{"compound": "wurtzite ZnTe", "space_group": "P63mc", "method": "PBEsol", "calculated band gap [eV]": 1.0, "experiment": "ZnTe (P63mc): band gap = 2.3 eV (nanostructure, micro-photoluminescence of single nanowires at room temperature)"}
{"compound": "La2YLuO6", "space_group": "P3m1", "method": "revPBE", "calculated band gap [eV]": 3.4}
{"compound": "tetragonal Ti₂GaAl intermetallic", "space_group": "No. 123", "system": "+1.5% isotropic strain within the (001) plane", "method": "r2SCAN", "calculated band gap [eV]": 0.0}
{"compound": "Al4P3As", "space_group": "Cm", "method": "r2SCAN", "calculated band gap [eV]": 1.8}